Crystal  Symmetry  Case  experiment  Method  Remark  Result
ZnPbSeTe  No. 160  -  -  MACE-MPA-0 (machine-learned potential)  -  C11 45.12 GPa; C12 24.05 GPa; C13 22.86 GPa; C33 65.04 GPa; C44 -5.42 GPa
Co16Ti6SiAs6  No. 225  -  -  PBE  -  formation energy -0.45 eV atom⁻¹
CsKClI  R3m  -  -  WC  -  calculated E_gap 3.79 eV
Ti3Mn3InAs  Amm2  -  -  PBEsol  doubtful  formation energy -0.15 eV atom⁻¹
ZrSi5N8  I-4  -  -  HSE06@PBE  -  calculated E_gap 4.64 eV
CdCl2  No. 166  +2% biaxial (0001) strain at constant perpendicular cell length  unstrained CdCl2 (R-3m): refractive index 1.714 (at 589 nm, least principal value)  r2SCAN+D3(BJ)-ATM  -  frequency of the lowest Γ-point optical mode (negative values denote imaginary frequencies) 130.9 1/cm; orientationally averaged electronic relative permittivity εr,∞ 3.172; polarization-averaged long-wavelength refractive index 1.781; birefringence (ne − no) -0.174
rock-salt ScS  No. 225  -  volume 17.23 Å³/atom (diffraction)  PBE  -  mean atomic volume 17.8 Å³/atom
KClF2  No. 166  -  -  r2SCAN  -  calculated minimum direct band gap 3.954 eV
Zn4S3Se  P3m1  +1.5% biaxial strain in the (0001) plane, other dimensions held  -  Stillinger-Weber (force field)  -  energy relative to the unstrained structure 5.178 meV per atom; mean in-plane stress σ∥ (positive = tensile) 2.640 GPa
elpasolite BiNaCs2Br6  -  -  -  SCAN  -  directionally averaged hole effective mass (harmonic mean) 1.924 m0
cubic InN  -  -  InN (F-43m): highest zone-centre phonon 457 cm⁻¹ (film, Raman scattering)  PET-OMat-S (machine-learned potential)  without LO-TO splitting  highest-frequency Γ mode without LO–TO splitting 434 1/cm
FeMnLi2O4  No. 3  uniaxial strain ∥ [010]: -0.75%  -  PBEsol  -  mean atomic volume 8.6 Å³/atom
Ti3VO8  P63mc  -  -  r2SCAN  -  maximum spin magnetic moment on a single atom 0.910 μB
HfZrNb2O8  Pmm2  -  -  PBEsol  -  electronic DOS in a window of about ±0.4 eV centered on the Fermi energy 0.485 states/eV per atom
SbTaC2  No. 186  -  -  r2SCAN  -  ρ 6.888 g/cc; average nearest-neighbor distance 2.101 Å; cell parameter a 3.391 Å; unit cell dimension c 15.82 Å; mean Ta-site bond distance (CN = 4) 2.052 Å
MoNbS2Se2  -  ultrathin sheet  -  MS2  doubtful: it includes the strain energy of another functional's geometry  formation energy -0.89 eV atom⁻¹